When TiPdSi (P6̄2m) is calculated with HSE (remark: doubtful: it includes the strain energy of another functional's geometry), the ΔHf is -0.9 eV/atom.
When RhIr8 (I4/mmm) is calculated with MACE-MPA-0 (machine-learned potential), the ΔHf is 0.0 eV/atom.
When NbIr₃ (P6₃/mmc) is calculated with TM (remark: doubtful: it includes the strain energy of another functional's geometry), the ΔHf is -0.6 eV/atom.
When Sr₂Pb₄Te₃Se₃ (C2/m) is calculated with GGA-PBEsol, the ΔHf is -0.9 eV/atom.
We ran DFT-LDA on La₅YAs₆ (C2/m) (remark: doubtful: it includes the strain energy of another functional's geometry) and found that its ΔHf is -1.5 eV/atom.
We ran GGA-PBEsol on In3AlGa2P6 (Cm) and found that its ΔHf is -0.3 eV/atom.
We ran HSE on GdSeO3Cl (Pnma) (remark: doubtful: it includes the strain energy of another functional's geometry) and found that its ΔHf is -2.1 eV/atom.
When Nb₃CoBi (P2₁/m) is calculated with PET-OMat-S (machine-learned potential), the ΔHf is 0.1 eV/atom.
When TaMoReS6 (Cm) is calculated with DFT-LDA (remark: doubtful: it includes the strain energy of another functional's geometry), the ΔHf is -1.2 eV/atom.
We ran SevenNet-l3i5+D3(BJ) (machine-learned potential) on HfZrSnS6 (R3) and found that its ΔHf is -1.3 eV/atom.
We ran r²SCAN on Cu₂ZnIn₂S₅ (Cm) and found that its ΔHf is -0.7 eV/atom.
When VO₂ (I4/m) is calculated with DFT-LDA (remark: doubtful: it includes the strain energy of another functional's geometry), the ΔHf is -2.7 eV/atom. In experiments on VO2 (P21/c), the formation enthalpy is -2.466 eV/atom (298 K, Kubaschewski thermochemical tables).
When SrZn3Ga9 (C2/m) is calculated with r²SCAN (remark: doubtful: it includes the strain energy of another functional's geometry), the ΔHf is -0.1 eV/atom.
We ran r²SCAN on LiRhSe₂ (P3̄m1) and found that its ΔHf is -0.9 eV/atom.
When SrNiGe₂ (Cmmm) is calculated with MACE-MPA-0 (machine-learned potential), the ΔHf is -0.5 eV/atom.
When Zr₃Ti₂N₅ (I4/mmm) is calculated with DFT-LDA (remark: doubtful: it includes the strain energy of another functional's geometry), the ΔHf is -2.2 eV/atom.
We ran GGA-PBEsol on Sr₂AgGa (Amm2) and found that its ΔHf is -0.3 eV/atom.
When MgPbSSe (P6̄m2) is calculated with r²SCAN, the ΔHf is -1.0 eV/atom.
When NbPt₂Pd₆ (C2/m) is calculated with SCAN+rVV10 (remark: doubtful: it includes the strain energy of another functional's geometry), the ΔHf is -0.4 eV/atom.
When NbW₃S₈ (Pm) is calculated with r²SCAN (remark: doubtful: it includes the strain energy of another functional's geometry), the ΔHf is -1.0 eV/atom.
We ran GGA-PBEsol on Ag3Au5Sn8 (C2/m) and found that its ΔHf is -0.1 eV/atom.
When Y4Bi3PS4 (I-42m) is calculated with PET-OMat-S (machine-learned potential), the ΔHf is -1.3 eV/atom.
When Pb₃ZrTi₂O₉ (Pm) is calculated with GGA-PBEsol, the ΔHf is -2.5 eV/atom.
We ran GGA-PBEsol on Sr₅Nb₂V₂O₁₅ (P3m1) and found that its ΔHf is -2.9 eV/atom.